DFT results

FeZn2O3 (space group C2/c) by PBE+U => a 5.353 angstrom, lattice parameter b 9.270 angstrom, length of lattice vector c 5.346 angstrom, angle β between the conventional lattice vectors a and c 110.5 degrees
Ga2AlAs3 (space group Imm2, orthorhombic) by PBE => electron effective mass 0.04 m₀
Nb2S3Se (space group P-6m2, hexagonal), P-6m2 order with 15% unlike pairs by PBE+D3(BJ) => a 3.333 angstrom, length of lattice vector c 24.04 angstrom, crystallographic density D_x 5.183 g/cc, mean nearest-neighbour distance 2.497 angstrom
Ti2Sn2S5Se3 (space group Pm, monoclinic) by LDA => cell volume per atom 20.8 Å3/atom
Pb4SeTe3 (space group R-3m), +1.5% uniaxial strain along [11-20] by HSE06 => calculated smallest valence-to-conduction band gap at the same k-point 1.150 eV
4H-silicon carbide, -2.4% biaxial strain in the (0001) plane by PBE => E_strained − E_unstrained 23.29 meV atom⁻¹, average in-plane normal stress (+ tensile, − compressive) -15.42 GPa
Na5NiSO2 (space group P4/mmm, tetragonal), -1% biaxial strain in the (100) plane by MACE-MPA-0 (machine-learned potential) => cell volume per atom 19.5 Å3/atom; vs lab value: unstrained Na5NiSO2 (P4/mmm): volume = 18.99 Å³/atom (diffraction)
sulphur (space group P3221, trigonal) by PET-OMat-S (machine-learned potential) => cell volume per atom 34.3 Å3/atom; vs lab value: S (Fddd): volume = 26.15 Å³/atom (293 K, diffraction)
MnCrAsCl (space group P3m1, trigonal), at 4 GPa by PBE => electronic density of states near the Fermi level (within about 0.2 eV) 0.459 states/eV per atom, mean Fermi velocity ⟨v_F⟩ 2.382 10⁵ m/s, spin polarisation near the Fermi level -12.09 %, largest atomic spin magnetic moment 3.993 Bohr magnetons
gallium(III) nitride by AM05 => cell volume per atom 11.4 Å3/atom; vs lab value: volume = 11.52 Å³/atom (diffraction)
LiSb2 (space group Cmcm), -0.75% biaxial strain in the (100) plane by PBEsol => first-shell Li bond distance (max.) 3.185 angstrom
manganese iodide, 2D sheet by HSE06 => net magnetic moment μ 1.67 μB per atom